Calculated properties

NaCl-type SbSn, uniaxial [111] strain of +1%
functional: r2SCAN meta-GGA
remark: doubtful: the k-mesh, or the interpolation on it, may be too coarse
electronic density of states near the Fermi level (within about 0.2 eV): 0.399 states/eV per atom
mean Fermi velocity ⟨v$_{F}$⟩: 14.22 10⁵ m/s

CdSSnTe in #123, under 4 GPa
functional: PET-OMat-S (machine-learned potential)
cell volume per atom: 25 A^3/atom

In$_{6}$LaLi in #123
functional: r2SCAN meta-GGA
formation energy per atom: -0.4 eV/atom

LuAg2 in I4/mmm
functional: WC
remark: doubtful: it includes the strain energy of another functional's geometry
formation energy per atom: -0.4 eV/atom

6R-CaSi2 in R-3m
functional: r2SCAN meta-GGA
lattice constant a: 3.867 Å
length of lattice vector c: 30.39 Å
mass density: 2.436 g/cm3
average nearest-neighbour interatomic distance: 2.607 Å
minimum distance from Ca to any other atom: 3.018 Å
experiment: a = 3.856, c = 30.652 Å (6R polytype, hexagonal setting, powder X-ray diffraction with LaB6 standard), density 2.5 g/cm³ (298 K)

Al$_{10}$NbTa in #149, biaxial ε$_{∥}$ = +0.75%, (0001) plane
functional: rev-vdW-DF2
remark: doubtful
electronic density of states near the Fermi level (within about 0.4 eV): 0.482 states/eV per atom

Ti2Nb3VN6 in Cm, -3% biaxial strain in the (001) plane
functional: HSE06 hybrid DFT
calculated band-gap energy: 0.0 eV

Na2AgFeO3 in P21/c
functional: PBE+U
maximum site-projected spin moment: 4.160 μB

GePt in #221
functional: DFT (PBE)
mass density: 13.68 g/cm3
average nearest-neighbour interatomic distance: 2.764 Å
lattice constant a: 3.191 Å
mean Pt-site bond distance (CN = 8): 2.764 Å

bcc Fe in #229
functional: DFT (PBEsol)
bulk modulus B: 229 GPa
experiment: bulk modulus 164.4 GPa (body-centered cubic, 300 K, energy-dispersive X-ray diffraction)

ORb in #216
functional: MACE-MPA-0 (machine-learned potential)
cell volume per atom: 31 A^3/atom

O$_{5}$TiW in #51
functional: CHGNet 0.3.0 (machine-learned potential)
lowest zone-center optical phonon frequency (negative if imaginary): -383.5 cm⁻¹

AsB$_{2}$N in #187, in the B$_{2}$NP lattice
functional: optB88-vdW
calculated band-gap energy: 0.0 eV

BiO$_{6}$RuSr$_{2}$ in #123
functional: MACE-MPA-0 (machine-learned potential)
formation energy per atom: -1.8 eV/atom

MoS$_{2}$TaTe$_{2}$ in #156, biaxial ε$_{∥}$ = +1.6%, (0001) plane
functional: PBE+D3(BJ)
cell volume per atom: 22 A^3/atom

Ru2Ge3 in P-4c2, +0.75% biaxial strain in the (001) plane
functional: HSE06@PBE
calculated band-gap energy: 0.7 eV
experiment: unstrained Ru2Ge3 (high-temperature, P-4c2): band gap 0.34 eV (thermal gap)